Within r²SCAN, MgHf2ZrN [P4/mmm] is found to have an atomic volume of 17.9 Å³/atom.
SnVNbC [P-3m1] was studied in r²SCAN, where its logarithmic derivative of the magnetic moment with respect to volume equals 11.5 and its B equals 158 GPa.
Within r²SCAN, Pd5Ta [Cmmm] is found to have a D(E_F) with spin-orbit interaction of 0.48 per eV per atom.
InZrSc [P6_3/mmc] was studied in r²SCAN, where its G-modulus equals 46.6 GPa, its Young's modulus (Y) equals 118 GPa, its ν equals 0.27, its volumetric mass density equals 6.11 g cm⁻³, its B equals 84.0 GPa and its A_U equals 0.17.
AlCo2YC [Cmcm] was studied in r²SCAN, where its yttrium 4d occupation number per atom equals 2.1, its cobalt 3d occupation number per atom equals 7.9, its occupied Co 3d band center relative to the Fermi level equals -1.93 eV, its aluminum 3p occupation number per atom equals 2.3, its occupied Al 3p band center relative to the Fermi level equals -2.71 eV and its carbon 2p occupation number per atom equals 3.2.
Within r²SCAN, Ba3As2O6 [P-1] is found to have an electron effective mass m_e* at 18° to [110] of 1.8 m_e, an electron effective mass m_e* at 10° to [1−10] of 2.0 m_e and an effective mass of electrons at an angle of 5° to the normal of the ab plane of 8.0 m_e.
Within r²SCAN, PtRbO2 [Cmcm] is found to have an elastic constant C11 of 19.9 GPa, an elastic constant C12 of 22.9 GPa, an elastic constant C13 of 14.9 GPa, an elastic constant C22 of 63.8 GPa, an elastic constant C23 of 27.4 GPa and an elastic constant C33 of 206 GPa.
Within r²SCAN, Cr9Sr6O2S22 [R-3] is found to have a mean net atomic charge of Sr from Bader analysis of 1.60 e, a mean net atomic charge of Cr from Bader analysis of 1.43 e, a mean net atomic charge of O from Bader analysis of -1.14 e and a mean net atomic charge of S from Bader analysis of -0.92 e.
Within r²SCAN, HfRhIrAl [I-4m2] is found to have an atomic volume of 15.4 Å³/atom.
Within r2SCAN+rVV10, Bi4KS6 [Cmcm] is found to have an average Bader volume per K atom of 20.4 Å^3, an average Bader volume per Bi atom of 23.4 Å^3 and an average Bader volume per S atom of 29.3 Å^3.
OsSrRa2O6 [I4/m] was studied in r²SCAN, where its intraband plasma frequency equals 0.79 eV, its RMS Fermi velocity equals 0.86 ×10⁵ m/s and its resistivity–mean free path product (ρλ) equals 77.1 ×10⁻¹⁶ Ω m².
Nb3MoMn8 [P1] was studied in r²SCAN, where its nearest-neighbour Mn–Mn distance equals 2.34 Å, its shortest Nb–Mn distance equals 2.80 Å and its shortest Mo–Mn distance equals 2.86 Å.
Within r²SCAN, Zr2AmF12 [C2/m] is found to have a magnetization M of 0.33 μ_B/atom.
Within HSE06, HoLu2N3 [P-3m1] (remark: 4f levels left out) is found to have a calculated E_gap of 0.86 eV.
Zn6Cu2Pd [P-62m] was studied in r²SCAN, where its interband contribution to ε_2 at 3 eV equals 14 and its interband contribution to ε_2 at 5 eV equals 5.0.
C32H32N6O2 [P-1] was studied in r2SCAN+rVV10, where its conduction-band density-of-states effective mass equals 10 m_e, its effective density of states in the conduction band at 300 K equals 8.5e+20 cm^-3, its CB1–CB2 separation equals 0.00 eV, its hole density-of-states effective mass equals 14 m_e, its VB effective density of states at 300 K equals 1.4e+21 cm^-3 and its ΔE(VB1–VB2) equals 0.57 eV.
La5Al2As [I4/mcm] was studied in r²SCAN, where its worst-axis ρ_0λ equals 41.1 ×10⁻¹⁶ Ω m² and its degree of spin polarization of the current equals -2 %.
Within r²SCAN, Hf4SiC2S [P-6m2] is found to have a width of the hyperbolic region of 0.00 eV and an average interband contribution to Im(ε) in the 800–2500 nm range of 27.
Within r²SCAN, Ca3In2Ga3 [Cmcm] is found to have a CIELAB lightness L* of 81, a CIE a* of -1, a colour coordinate b* of 0.00 and a C* value in CIELAB color space of 1.
Within r2SCAN + spin-orbit coupling, SbF3 [Pnma] is found to have a r2SCAN band gap with spin-orbit coupling of 5.42 eV. In the lab, SbF3 (Ama2) shows an optical gap of 4.3 eV (UV-vis-NIR absorption edge).
Within r²SCAN, LuCuB5O10 [Ibam] is found to have a G-modulus of 64.1 GPa, a Young's modulus (Y) of 167 GPa, a ν of 0.30, a volumetric mass density of 4.56 g cm⁻³, a B of 108 GPa and an A_U of 4.4.
SnFeW [F-43m] was studied in r²SCAN, where its mean net atomic charge of W from Bader analysis equals 0.51 e, its mean net atomic charge of Fe from Bader analysis equals -0.65 e and its mean net atomic charge of Sn from Bader analysis equals 0.14 e.
Within r2SCAN + spin-orbit coupling, BiCuPdS3 [P212121] is found to have a r2SCAN band gap with spin-orbit coupling of 0.57 eV.
PtPd2As [Cmcm] was studied in r²SCAN, where its average interband contribution to Im(ε) in the 800–2500 nm range equals 36.